A (1 0 0) slab of Fe2Ni3 (#12) (7.2 Å thin film) was studied in DFT-PBEsol, where its computed VBM–CBM gap equals 0.00 eV.

Nb3MoN4 (#25) was studied in DFT-PBEsol, where its density of states N(E) averaged over approximately EF ± 0.4 eV equals 0.249 states/eV per atom.

A neutral Pb vacancy in B1 PbS (sulfur-rich, 32 atoms/cell) was studied in DFT-PBEsol, where its energy of formation equals 1.27 eV.

A sheet of HfSSe (P21/m) (3 layers) was studied in rev-vdW-DF2, where its E_vac − E_CBM equals 5.25 eV.

A neutral Be vacancy (next to 1 Se and 3 Te) in Be2Zn3Se2Te3 (#8) (30-atom simulation cell) was studied in DFT-PBE (remark: doubtful), where its total spin magnetic moment of the cell equals 0.157 Bohr magnetons and its maximum spin magnetic moment on a single atom equals 0.013 Bohr magnetons.

K2Ag4Cl4IBr (Pm) was studied in AM05, where its directionally averaged hole effective mass (harmonic mean) equals 3.365 m₀.

A (11-20) slab of wurtzite CdS (4.2 Å thin film) was studied in HSE06@PBE, where its ionization potential equals 6.85 eV. When CdS (P63mc) is measured, the ionisation energy is 7.26 eV (photoemission).

Within DFT-PBE, SnSiO4 (#109) (remark: doubtful: it includes the strain energy of another functional's geometry) is found to have a formation energy from the elements of -1.95 eV atom⁻¹.

Within DFT-PBE, SnGe2SiO8 (#35) is found to have an a of 6.322 angstrom, a cell length b of 6.430 angstrom and a cell parameter along the c axis of 5.896 angstrom.

A 2D sheet of NbSe2 (#166) (layer count 1) was studied in DFT (LDA), where its cleavage energy equals 0.28 J/m^2.

Within PET-OMat-S (machine-learned potential), a 2D sheet of In4TeSeS2 (#6) (layer count 1) (remark: doubtful: it includes the strain energy of another functional's geometry) is found to have a formation energy from the elements of -0.47 eV atom⁻¹.

Within DFT-HSE06, neutral antisite I on the Te sublattice in BiTeI (#156) (27-atom simulation cell) (remark: doubtful) is found to have a total spin magnetic moment of the cell of 1 Bohr magnetons.